DFT results

La3As2Se [#71] | r²SCAN | crystal density 6.09 g cm⁻³ | energy relative to competing phases -5 meV per atom | cohesive energy (E_coh) 5.38 eV atom⁻¹ | D(EF) 0.31 per eV per atom
CuCd2GaSe4 [#121] | r2SCAN+rVV10 | contribution of {001} to the surface area of the equilibrium crystal shape (ECS) 1.3 %
Nb3Ge2(201) surface [#127] | r²SCAN | surface energy σ 1.85 J/m2
BiCuPdS3 [#19] | r2SCAN+rVV10 | shear modulus 23 GPa | tensile modulus 63 GPa
Ga4SnSb2Te [#121] | r2SCAN+rVV10 | shear modulus 31 GPa | tensile modulus 76 GPa
Li2CdSb(111) surface [#225] | r2SCAN+rVV10 | surface energy σ 0.54 J/m2
ordered GeTe0.5Se0.5 [#160] | HSE06+D3 | calculated min. direct gap 0.96 eV | calculated band gap including spin-orbit coupling 0.60 eV | crystal density 5.88 g cm⁻³ | energy relative to competing phases 31 meV per atom
Y2Mo4O15(011) surface [#14], on: anion | r2SCAN+U | adsorption energy of atomic hydrogen on a surface anion -0.35 eV
Sc2Ni2Sn [#127] | r2SCAN+rVV10 | volume per atom 16.6 Å^3/atom [experimental value: volume 17.00 Å³/atom (diffraction)]
Fe3Al2Si4(110) surface [#63], spin polarization neglected | r²SCAN | surface energy σ 1.93 J/m2
Tm2AgIn [#123], neutral indium vacancy | r²SCAN (remark: 4f moments left out) | change in net spin moment caused by a single vacancy 0.00 Bohr magnetons
orthorhombic cobalt ditelluride [#58] | r²SCAN | bulk modulus B0 75 GPa
MnFe3Al4 [#139] | r²SCAN | enthalpy of formation -0.21 eV atom⁻¹
La4SeBr5 [#12] | r²SCAN | enthalpy of formation -2.01 eV atom⁻¹
Y6GaS4 [Cmcm] | r2SCAN+rVV10 | bulk modulus B0 86 GPa
Ca2NdNbO6(10-1) surface [#7] | r²SCAN | surface energy σ 1.24 J/m2
MnFeCo2 [P4/mmm] | r²SCAN | volume per atom 11.5 Å^3/atom
yttrium molybdate [#32] | HSE | calculated min. direct gap 5.05 eV
strontianite (strontium carbonate), (101) surface | DD-RSH-CAM, as a correction to r2SCAN+rVV10 (remark: about 0.5 eV more on a face of like energy) | ionisation energy (DD-RSH-CAM) 8.62 eV | depth of the DD-RSH-CAM conduction band minimum below the vacuum level -0.77 eV
SrPbO2 [P21/m] | r2SCAN+rVV10 | shear modulus 37 GPa | tensile modulus 95 GPa
MnHfBr6 [#163] | r2SCAN+rVV10 | volume per atom 29.6 Å^3/atom
Ta2V3Si(21-30) surface [#194] | r²SCAN | vacuum work function 3.94 eV
Sr7Ag8In(AsO4)8 [#1] | HSE | magnetization M 0.00 Bohr magnetons per atom
SmCo2Si2(105) surface [#139], spin polarization neglected | GGA-PBEsol | surface energy σ 2.03 J/m2
Sc2SbTe(10-10) surface [#194] | r²SCAN | vacuum work function 3.89 eV
Li4Ni2Fe5O12 [#4] | r2SCANh | volume per atom 9.2 Å^3/atom
Tb2SbSe [Pmmn] | r2SCAN+rVV10 | shear modulus 45 GPa | tensile modulus 113 GPa
K2(ClO4)Cl [#129] | r²SCAN | crystal density 1.95 g cm⁻³ | energy relative to competing phases 102 meV per atom | cohesive energy (E_coh) 2.99 eV atom⁻¹
Sr3P4 [#43] | r2SCAN+rVV10 | enthalpy of formation -1.16 eV atom⁻¹
LuIr7 [#225] | r²SCAN | crystal density 21.15 g cm⁻³ | energy relative to competing phases 38 meV per atom | cohesive energy (E_coh) 7.07 eV atom⁻¹ | D(EF) 0.65 per eV per atom
Ir2BeSi(110) surface [#225] | r²SCAN | surface energy σ 1.58 J/m2
Y24Cu7CrO48 [P-1] | r2SCANh | crystal density 5.50 g cm⁻³ | energy relative to competing phases 55 meV per atom